First-principles data

We ran HSE06+D3 on trigonal Hf₄SnS₃Se₇ (space group P3m1) (+1.6% uniaxial strain along [1-100]) and found that its calculated direct band gap is 1.862 eV, its strain energy per atom is 2.230 meV per atom and its applied uniaxial stress (σ > 0 for tension) is 1.857 GPa. We ran HSE06 hybrid DFT on rhombohedral KNaSr₂Cl₆ (space group R3) (-2.4% biaxial strain in the (10-10) plane) and found that its calculated direct band gap is 6.641 eV, its directionally averaged hole effective mass (harmonic mean) is 1.554 mₑ, its strain energy per atom is 3.619 meV per atom and its average in-plane stress (tensile positive) is -0.679 GPa. When monoclinic C₂₈H₁₄O₆ (space group P2₁/c) is calculated with r2SCANh, the calculated direct band gap is 1.126 eV. We ran HSE06 hybrid DFT on tetragonal Li₃PS₄ (space group I4̄2m) and found that its calculated direct band gap is 4.094 eV. We ran r2SCAN+rVV10 on trigonal InGeTe₃ (space group P3̄1m) (-0.5% biaxial strain in the (0001) plane) and found that its calculated direct band gap is 0.904 eV. When orthorhombic AgHgSI (space group Pmma) (+2.4% biaxial strain in the (001) plane) is calculated with HSE06 hybrid DFT, the calculated direct band gap is 2.444 eV. When Ag2CuPO4 (space group P1) (-0.8% uniaxial strain along [001]) is calculated with ωB97X, the calculated direct band gap is 7.134 eV. We ran HSE06@PBE on KLiSn4Cl10 (space group I422) (at 4.5 GPa) and found that its calculated direct band gap is 3.564 eV. When Li2MgSnS4 (space group I-4) is calculated with mBEEF, the calculated direct band gap is 3.201 eV. When tetragonal OCl₂ (space group I4₁/amd) (at 0.5 GPa) is calculated with B3LYP, the calculated direct band gap is 3.146 eV. When triclinic C₄H₁₂Sb₁₀S₈ (space group P1̄) (at 2 GPa) is calculated with HSE06+D3, the calculated direct band gap is 1.539 eV. When Bi2O3 (space group P-421c) (-0.5% biaxial strain in the (001) plane) is calculated with HSE06 hybrid DFT, the calculated direct band gap is 2.629 eV. Experimentally, unstrained Bi2O3 (β, tetragonal, P-421c) has a band gap of 2.58 eV. When cubic Cs₃BiBr₆ (space group Fm3̄m) is calculated with HSE06 hybrid DFT, the calculated direct band gap is 4.256 eV. We ran r2SCAN meta-GGA on AlGaN2 (space group P3m1) (+2.4% uniaxial strain along [11-20]) and found that its calculated direct band gap is 2.744 eV. We ran HSE06 hybrid DFT on monoclinic Ag₂HgSiSe₂Te₂ (space group Pm) and found that its calculated direct band gap is 0.586 eV. When Ruddlesden–Popper K₂SrTa₂O₇ (-2% uniaxial strain along [110]) is calculated with DD-RSH-CAM, the calculated direct band gap is 5.747 eV. We ran HSE06+D3 on triclinic C₁₀H₇Br₂NO₃S (space group P1̄) and found that its calculated direct band gap is 3.798 eV. When 4H-ZnS (space group P6₃mc) (+0.5% biaxial strain in the (11-20) plane) is calculated with DD-PBE0, the calculated direct band gap is 3.250 eV and the median energy of optical transitions is 7.416 eV. As measured, unstrained ZnS (4H, P63mc) has a band gap of 3.85 eV. When rhombohedral Na₃InCl₆ (space group R3) (at 4 GPa) is calculated with DD-r2SCANH, the calculated direct band gap is 7.441 eV. We ran r2SCAN+D3(BJ) on triclinic C₅H₁₀N₂O₇P₂ (space group P1̄) (at 6 GPa) and found that its calculated direct band gap is 5.140 eV. When 3R-YCuO₂ (+2% biaxial strain in the (0001) plane) is calculated with HSE06 hybrid DFT, the calculated direct band gap is 4.015 eV, the directionally averaged hole effective mass (harmonic mean) is 2.588 mₑ, the strain energy per atom is 7.069 meV per atom and the average in-plane stress (tensile positive) is 3.911 GPa. When triclinic C₄H₅BrN₂O (space group P1̄) (at 2 GPa) is calculated with r2SCAN+D3(BJ), the calculated direct band gap is 3.846 eV. We ran MN15-L on monoclinic Mg₂Pb₂P₃As (space group C2) (on the lattice of Mg2Sn2P3As) and found that its calculated direct band gap is 1.146 eV. When tetragonal Pb₂Hg₃Te₅ (space group I4̄m2) is calculated with HSE06 hybrid DFT, the calculated direct band gap is 1.096 eV. We ran DFT (PBEsol) on Zn3V2O8 (space group R-3m) and found that its calculated direct band gap is 2.747 eV. Measurements on Zn3V2O8 (Cmce) find a band gap of 2.96 eV (powder, UV-vis absorption edge with integrating sphere). We ran HSE06+D3 on C22H10Cl4N2 (space group P-1) (at 6 GPa) and found that its calculated direct band gap is 1.997 eV. When orthorhombic YBO₂Se (space group Cmc2₁) (+2.4% uniaxial strain along [010]) is calculated with B1WC, the calculated direct band gap is 3.871 eV. When rhombohedral Ge₆HfSe₈ (space group R3̄) is calculated with HSE06 hybrid DFT, the calculated direct band gap is 1.806 eV. We ran M06-SX on Cd6S5Te (space group R3) (at 1.5 GPa) and found that its calculated direct band gap is 2.007 eV. We ran N12 on Cd3SnSe3Te (space group Amm2) (on the lattice of Pb3SnSe3Te) (remark: doubtful: the gap is so narrow that the bands may be crossed or inverted) and found that its calculated direct band gap is 0.336 eV. We ran DFT (PBEsol) on SnGeSi4N8 (space group Pm) (+1% uniaxial strain along [100]) and found that its calculated direct band gap is 2.799 eV. We ran evGW0@r2SCAN on monoclinic C₄HN₅ (space group P2₁/c) (+0.5% uniaxial strain along [100]) and found that its calculated direct band gap is 7.211 eV.